r2SCAN predicts that orthorhombic O6Pb2SnTi (Pmm2) (+3.6% shear strain between [010] and [001]) has a conduction-band effective mass of 0.62 m0.
r2SCAN gives half-Heusler BiMgNi a mean atomic volume of 19.9 Å³ per atom.
PBE+D3(BJ) predicts that trigonal NbS3TeW (P3m1) has an a-axis length of 3.229 Å, a lattice constant c of 12.73 Å, a volumetric mass density of 7.231 g/cc, an average nearest-neighbor distance of 2.498 Å, a shortest bond length from Te to its first coordination sphere of 2.865 Å and a d_max from Te to its first coordination shell of 2.865 Å.
PBEsol gives vacancy-ordered double perovskite Cl6Cs2Te (+2% biaxial strain in the (001) plane) a conduction-band effective mass of 0.64 m0.
PET-MAD-S 1.6 (machine-learned potential) gives trigonal Br3Cs2Na (P-3m1) a bulk elastic modulus of 15 GPa.
PBEsol predicts that HfMoCN (P3m1) (-1% biaxial strain in the (0001) plane) has a calculated band gap Eg of 0.00 eV.
r2SCAN gives TiNbCu4 (Amm2) (+1% biaxial strain in the (001) plane) a d_max from Cu to its first coordination shell of 2.935 Å and an εzz (z normal to the (001) plane) of -1.058 %.
HSE06@PBE gives a freestanding sheet of SeSn (+2% biaxial strain in its plane) a conduction band minimum below the vacuum level of 3.36 eV.
PBEsol predicts that SnSiGe2 (P3m1) (P3m1 order with 100% unlike pairs) has a near-Fermi-level density of states (DOS, window half-width ≈ 0.4 eV) of 0.118 states/eV per atom and an energy per atom referenced to the P31m atomic arrangement of 1.696 meV/atom.
Experimentally, unstrained GaAs0.6P0.4 (alloy, F-43m) has a band gap of 1.91 eV (300 K). PBEsol gives Ga5P2As3 (R3m) (-1.5% biaxial strain in the (0001) plane) a calculated band gap Eg of 0.91 eV.
LDA gives hexagonal NbSe4W (P-6m2) (remark: doubtful: it includes the strain energy of another functional's geometry) a heat of formation of -0.73 eV per atom.
In experiments on unstrained FLi (Fm-3m), the volume is 8.17 Å³/atom (diffraction). PBEsol+D3 predicts that FLi (+0.5% uniaxial strain along [001]) has a mean atomic volume of 7.9 Å³ per atom.
PBEsol gives In3SbBi2 (Pmm2) (+1% biaxial strain in the (001) plane) a d_max from Sb to its first coordination shell of 3.037 Å.
Experiment gives O3SrTi (Pm-3m) an electron mass of 1.3 m_e (density-of-states, degenerate n-type, Schottky barrier tunnelling). PBEsol gives cubic O3SrTi (+2% uniaxial strain along [110]) a conduction-band effective mass of 0.54 m0.
AM05 gives tetragonal Ag2Br4Cl2Sn (I4/mmm) a heat of formation of -0.39 eV per atom.
LDA gives monoclinic Ge2SSe3Sn2 (Pm) (+2.4% uniaxial strain along [100], other dimensions held) a calculated min. direct gap of 0.883 eV.
PBEsol gives In4Al2As3Sb3 (P3m1) (-1.6% uniaxial strain along [11-20]) a strain energy per atom of 1.389 meV/atom and an axial stress under uniaxial loading (tensile positive) of -1.042 GPa.
Experiment gives AlIn3P4 (alloy, P63mc) a band gap of 2.05 eV (nanostructure, 300 K, cathodoluminescence). HSE06@PBE gives orthorhombic AlIn3P4 (Amm2) (+1% uniaxial strain along [010]) a calculated min. direct gap of 1.584 eV.
WC gives orthorhombic AlBi2FeO6 (Amm2) (remark: doubtful) a conduction-band effective mass of 2.73 m0.
PBE predicts that ZrTiN2 (P4/mmm) (+1% uniaxial strain along [001], other dimensions held) has an average nearest-neighbor distance of 2.225 Å, a shortest bond length from Ti to its first coordination sphere of 2.225 Å and a d_max from Ti to its first coordination shell of 2.237 Å.
LDA+SOC predicts that Li2ZrTeO6 (R3) (+1.6% biaxial strain in the (0001) plane) (remark: doubtful) has a harmonic average of the effective mass of holes over crystal directions of 2.112 m0.
Experiment gives CdO3Ti (R-3) a band gap of 3.98 eV (film, 125.07 nm, UV-Vis transmission). GLLB-SC gives rhombohedral CdO3Ti a calculated band gap Eg of 5.24 eV.
PBE+D3(BJ) predicts that hexagonal NbS2Te2W (P-6m2) has a c33 of 69.84 GPa and a c44 of 21.67 GPa.
r2SCAN predicts that monoclinic NbO6YZn2 (Cc) (remark: doubtful) has a conduction-band effective mass of 3.57 m0.
HSEsol predicts that tetragonal FeO6Sr2Ti (P4/mmm) (on the lattice of Sr2RuFeO6) has a calculated band gap Eg of 0.00 eV.
PBEsol predicts that Mo3Ag (P2/m) has a mean atomic volume of 15.7 Å³ per atom.
PET-OMAD-S (machine-learned potential) gives trigonal CdS2Se2Zn3 (P3m1) a lowest zone-center optical phonon frequency (negative if imaginary) of 37.68 cm⁻¹.
r2SCAN gives tetragonal MnRuSn4 (I422) a mean atomic volume of 19.9 Å³ per atom.
AM05 predicts that monoclinic Mg2O6SiSn (Cc) has a calculated band gap Eg of 2.21 eV.
PBEsol predicts that orthorhombic Al3BSb4 (Pmm2) (at 3 GPa) has a d_max from Sb to its first coordination shell of 2.881 Å and a volumetric strain of -8.355 %.
r2SCAN gives a freestanding sheet of FeMnP2Te6 a magnetic moment per atom of 0.50 Bohr magnetons per atom.
PW91 gives a freestanding sheet of SeTeW a calculated min. direct gap of 1.508 eV.